r²SCAN+rVV10 predicts that monoclinic PbCdS2 [#8] has a ρ_calc of 6.724 g/cm³, a mean nearest-neighbor separation of 2.681 Å, an a of 11.81 Å, a unit cell dimension b of 3.926 Å, a unit-cell parameter c of 4.087 Å and an angle β between the conventional lattice vectors a and c of 90.03 °.

PBE predicts that tetragonal SrCdVO4 [#107] has a ρ_calc of 5.871 g/cm³, a mean nearest-neighbor separation of 2.054 Å, an a of 3.771 Å, a unit-cell parameter c of 12.53 Å and an average first-shell bond length around the Cd site of 2.229 Å.

rev-vdW-DF2 predicts that CdCl2-type CoCl2 [R-3m] has a ρ_calc of 3.604 g/cm³, a mean nearest-neighbor separation of 2.415 Å, an a of 3.478 Å, a unit-cell parameter c of 17.14 Å and an average nearest-neighbor distance at the 6-coordinate Co site of 2.415 Å. Measurements on it find a density of 3.36 g/cm³ (hexagonal, 298 K) and a = 3.544 Å (CdCl2 type).

PBEsol predicts that tetragonal Co2NiZn [#123] has a ρ_calc of 9.149 g/cm³, a mean nearest-neighbor separation of 2.453 Å, an a of 2.482 Å, a unit-cell parameter c of 7.129 Å and an average nearest-neighbor distance at the 14-coordinate Co site of 2.632 Å.

PBE+D3(BJ) gives orthorhombic TiW2MoS8 [#25] a ρ_calc of 6.072 g/cm³, a mean nearest-neighbor separation of 2.401 Å, an a of 3.174 Å, a unit cell dimension b of 11.94 Å, a unit-cell parameter c of 5.539 Å and an average nearest-neighbor distance at the 6-coordinate Ti site of 2.412 Å.

PBEsol gives AuCu3-type YTl3 [#221] a ρ_calc of 11.39 g/cm³, a mean nearest-neighbor separation of 3.308 Å, an a of 4.678 Å and an average nearest-neighbor distance at the 12-coordinate Tl site of 3.308 Å. In experiments on it, a = 4.678 Å (experimental value quoted from Havinga et al. 1970).

PBEsol predicts that cubic Ag3Sn [#221] has a ρ_calc of 10.11 g/cm³, a mean nearest-neighbor separation of 2.950 Å, an a of 4.172 Å and an average nearest-neighbor distance at the 12-coordinate Sn site of 2.950 Å. In experiments on Ag3Sn (Pmmn), the density is 9.83 g/cm³ (aged filings).

PBE+D3(BJ) predicts that trigonal Bi5SbSe6 [#156] has a ρ_calc of 7.913 g/cm³, a mean nearest-neighbor separation of 2.918 Å, an a of 4.190 Å, a unit-cell parameter c of 22.64 Å and an average first-shell bond length around the Se site of 2.958 Å.

PBEsol predicts that orthorhombic Ge2CO6 [#21] has a ρ_calc of 3.571 g/cm³, a mean nearest-neighbor separation of 1.541 Å, an a of 5.036 Å, a unit cell dimension b of 8.510 Å, a unit-cell parameter c of 5.497 Å and an average nearest-neighbor distance at the 4-coordinate Ge site of 1.736 Å.

PBE predicts that CsCl-type RuAl has a ρ_calc of 7.853 g/cm³, a mean nearest-neighbor separation of 2.601 Å, an a of 3.003 Å and an average nearest-neighbor distance at the 8-coordinate Ru site of 2.601 Å. As measured, RuAl (Pm-3m) has a density of 7.95 g/cm³ (B2) and a = 2.992 Å (quoted from Fleischer et al.).

PBEsol predicts that cubic ordered ZnTe0.75Se0.25 [#221] has a ρ_calc of 6.985 g/cm³, a mean nearest-neighbor separation of 2.780 Å, an a of 5.561 Å and an average nearest-neighbor distance at the 6-coordinate Zn site of 2.780 Å.

LDA gives trigonal W2Te [#164] a ρ_calc of 15.55 g/cm³, a mean nearest-neighbor separation of 2.719 Å, an a of 3.113 Å, a unit-cell parameter c of 18.91 Å and an average first-shell bond length around the W site of 2.714 Å.